Calculated properties

When Mg2SiO4 (space group P-3m1) is calculated with HSE06 hybrid DFT, the mean atomic volume is 10 A^3/atom. Experimentally, Mg2SiO4 (Pnma) has a volume of 10.37 Å³/atom (diffraction).
When LiRbSe (space group P4/nmm, tetragonal) (uniaxial strain ε = -1.2% along [100]) is calculated with rev-vdW-DF2, the mean atomic volume is 27 A^3/atom.